Simulation summary

GaCuAu4 (Cmmm, no. 65) | rev-vdW-DF2 (remark: doubtful: it includes the strain energy of another functional's geometry) | heat of formation -0.08 eV per atom
PbBiO2I (I4mm) | r2SCAN | heat of formation -1.28 eV per atom
Cs2NaTa3O9 (P-3m1) | MACE-MPA-0 (machine-learned potential) | heat of formation -2.60 eV per atom
PtRhSc2 (P4/mmm, no. 123) | r²SCAN-L | heat of formation -1.12 eV per atom
Ga5Sc3N8 (P3m1) | PBEsol | heat of formation -0.97 eV per atom
In2GaNaBr6 (R-3, no. 148) | r²SCAN+SOC | heat of formation -1.09 eV per atom
NiPt2Ti (I4/mmm, no. 139) | HSE06 (remark: doubtful: it includes the strain energy of another functional's geometry) | heat of formation -0.85 eV per atom
Ti4CoAg (P4/mmm) | LDA | heat of formation -0.22 eV per atom
Ti6PtSn (Pm-3) | PBEsol | heat of formation -0.51 eV per atom
PbHf4SiAs6 (I-42m, no. 121) | PET-OMat-S (machine-learned potential) | heat of formation -0.55 eV per atom
Li2H4O2BrI (Pmm2, no. 25) | SevenNet-0+D3(BJ) (machine-learned potential) | heat of formation -1.35 eV per atom
Cu2AuHg5 (I4/mmm, no. 139) | r2SCAN | heat of formation 0.23 eV per atom
Ti2InGa (P4/mmm) | MS2 | heat of formation -0.41 eV per atom
C15b Ni5Zr | rMS-RPBEl | heat of formation -0.33 eV per atom; vs measured: formation enthalpy = -210 kJ/mol, or -0.362 eV per atom
SnInCuTe3Se (P1, no. 1) | SCAN+rVV10 (remark: doubtful: it includes the strain energy of another functional's geometry) | heat of formation -0.25 eV per atom
CdCaSr (P4/nmm, no. 129) | PBEsol | heat of formation -0.20 eV per atom
Be4Li4AsP3 (Imm2, no. 44) | PET-MAD-S 1.6 (machine-learned potential) | heat of formation -0.61 eV per atom
AgI3 (R-3m, no. 166) | HSE06 | heat of formation -0.27 eV per atom
Y4Ca2SO7 (R3m, no. 160) | PBEsol | heat of formation -3.22 eV per atom
Bi6La3Sb2As (C2/m, no. 12) | r2SCAN | heat of formation -0.62 eV per atom
Al3B2P3As2 (R3m) | rMS-RPBEl (remark: doubtful: it includes the strain energy of another functional's geometry) | heat of formation -0.25 eV per atom
PdCaSi (P4/nmm, no. 129) | HSE06 | heat of formation -0.74 eV per atom
LaYCuZn (F-43m) | LDA | heat of formation -0.19 eV per atom
YBiF6 (Fm-3m, no. 225) | SevenNet-l3i5 (machine-learned potential) | heat of formation -3.30 eV per atom